DFT results

Crystal	Symmetry	System	Method	Remark	Result	experiment
hexagonal LaPd₂Ga	P6₃/mmc, #194	(101̄0) surface plane, slab thickness = 7.6 Å	hybrid DFT (HSE06)	-	computed E_gap 0.0 eV	-
B-niobium(V) oxide	-	Y substituting for Nb, doped with 25% yttrium	DSH	doubtful	computed largest eigenvalue gap in the neighborhood of the Fermi level 3.184 eV	undoped Nb2O5 (Pbam): band gap = 3.35 eV (powder, diffuse reflectance)
K2S3	Cmc21	(100) surface, 14.3 Å film	hybrid DFT (HSE06)	-	computed E_gap 2.5 eV	-
monoclinic RbNaPb₂As₂	Cm, #8	-	PET-MAD-S 1.6 (machine-learned potential)	-	cell volume per atom 32 A^3/atom	-
tetragonal MoCuAl₄	P4/mmm, #123	Co substituting for Cu, site fraction 1/4	WC	doubtful: it includes the strain energy of another functional's geometry	energy of substitution -0.2 eV	-
rhombohedral Ba₇Al₁₀	R3̄m, #166	Ge substituting for Al (site 2 of 3), site fraction 1/20	DFT-PBEsol	-	electronic density of states near the Fermi level (within about 0.4 eV) 0.528 states/eV per atom	-
monoclinic CoPtIr₂Ge₂Si₆	Pm, #6	-	optB88-vdW	-	electronic density of states near the Fermi level (within about 0.4 eV) 0.297 states/eV per atom	-
monoclinic Pt₂ZnSi₂	C2/m, #12	(110) surface plane, slab thickness = 16.5 Å	N12	-	work function φ 4.6 eV	-
MoO₂Cl₂ (molybdenum(VI) dichloride dioxide)	-	H substituting for O (site 2 of 2) in a sheet, site fraction 1/8	hybrid DFT (HSE06)	-	computed largest eigenvalue gap in the neighborhood of the Fermi level 1.657 eV; computed energy gap between occupied and unoccupied states 1.657 eV; total magnetic moment per cell 1 μ_B	-
Sc2ZrNiAu2Al3	Amm2	-	PET-OMat-S (machine-learned potential)	-	K0 109 GPa	-
tetragonal V₆MnCo	P4/mmm, #123	Ga substituting for Co, site fraction 1/4	DFT (r2SCAN)	-	electronic density of states near the Fermi level (within about 0.4 eV) 0.945 states/eV per atom	-
monoclinic Pb₆S₂Te₃Se	Cm, #8	-	MACE-MPA-0 (machine-learned potential)	-	polycrystalline shear modulus in the Voigt-Reuss-Hill approximation 19.42 GPa; aggregate Young's modulus Y (VRH) 49.45 GPa; frequency of the highest optical mode at Γ in the computed cell 211.3 1/cm; E_mix (ref. Pb₃STe₂ and Pb₃SSe₂, both P3̄m1) 4.920 meV/atom; ν_VRH 0.273; polycrystalline longitudinal sound velocity 2.845 km s⁻¹	-
trigonal SrCu₂Se₂	P3̄m1, #164	(112̄0) surface plane, slab thickness = 4.1 Å	N12	-	CBM depth below vacuum 2.4 eV	-
HgBi2	P-3m1	(10-10) surface, 7.8 Å film	r²SCAN+D3(BJ)+SOC	-	surface energy σ 0.4 J m-2	-
monoclinic Ca₂Zr₃O₈	C2/m, #12	-	rigid-ion Morse (force field)	without LO-TO splitting	ω_max(Γ) 782 1/cm	-
NbZn2Ga	P4/mmm	neutral Nb vacancy, 32-atom cell, from the pure elements	PET-MAD-S 1.6 (machine-learned potential)	-	E_form 1.5 eV	-
monoclinic Tl₂ReCl₂Br₄	C2/m, #12	(110) surface plane, slab thickness = 17.2 Å	DFT-PBEsol	not the ground state	IP 5.4 eV	-
AgC2N3	Pnma	Bi substituting for Ag, 25% Bi	r²SCAN+D3(BJ)	-	computed energy gap between occupied and unoccupied states 0.042 eV	-
cubic CaF₂ (calcium fluoride)	Fm3̄m, #225	Te substituting for Ca, site fraction 1/8	AM05	-	total magnetic moment per cell 2 μ_B; largest local magnetic moment (spin contribution) 0.967 μ_B	-
orthorhombic Ti₂VSi₂Ge	Cmmm, #65	(100) surface plane, slab thickness = 10.6 Å	DFT (r2SCAN)	-	work function φ 4.1 eV	-
hexagonal MnPdNi	P6̄m2, #187	-	hybrid DFT (HSE06)	-	computed E_gap 0.0 eV	-
TaNb2MoS8	P1	Fe substituting for Nb (site 2 of 2), 1 in 4	hybrid DFT (HSE06)	doubtful: it includes the strain energy of another functional's geometry	energy of substitution 3.5 eV	-
TlHCl2	P21/m	sheet, 2 layers	rVV10	-	CBM depth below vacuum 3.7 eV	-
AlGa3NPAs2	Cm	-	DFT-PBEsol	-	polycrystalline transverse sound velocity 3.283 km s⁻¹; Debye temperature from elastic constants 410.2 K	-
orthorhombic EuI₂ (europium(II) iodide)	Pnma, #62	(001) surface plane, slab thickness = 8.2 Å	DFT-PBEsol	-	CBM depth below vacuum 3.2 eV	-
orthorhombic Co₂Pt	Pnma, #62	(100) surface plane, slab thickness = 5.1 Å	hybrid DFT (HSE06)	doubtful: the cells may be in different spin or electronic states, so their differences needn't come from the stated change	net magnetization 1.5 μB per atom	-
MgZr6N	P-1	Hf substituting for Zr (14-fold site), 1 in 18	DFT (r2SCAN)	-	unit cell dimension a 5.277 angstrom; length of lattice vector b 5.852 angstrom; unit-cell edge length c 5.933 angstrom; average distance from the dopant site to its nearest neighbor 2.241 angstrom; atomic volume change ΔΩ/Ω0 -0.261 %	-
monoclinic LuVO₄ (lutetium orthovanadate)	C2/c, #15	Ir substituting for vanadium, site fraction 1/4	DFT (r2SCAN)	-	unit cell dimension a 7.349 angstrom; length of lattice vector b 10.88 angstrom; unit-cell edge length c 4.909 angstrom; average distance from the dopant site to its 4 nearest neighbors 1.911 angstrom; atomic volume change ΔΩ/Ω0 0.677 %	-
monoclinic SrIn₂I₄	C2/m, #12	(100) surface plane, slab thickness = 18.2 Å	HSE12	-	IP 6.2 eV	-
MgZr3N4	I4/mmm	As substituting for N (next to 2 Mg and 4 Zr), 1 in 20	hybrid DFT (HSE06)	-	energy of substitution 4.3 eV	-
triclinic Ga₂Al₂N₃As	P1, #1	Ge substituting for As (next to 1 Al and 3 Ga), site fraction 1/4	r²SCAN+D3(BJ)-ATM	doubtful: it includes the strain energy of another functional's geometry	energy of substitution 0.9 eV	-
VRh₅	-	thin film exposing the (010) face, ≈11 Å thick, Rh → Pd substitution at the outermost Rh sites	optB88-vdW	-	work function φ 4.8 eV	-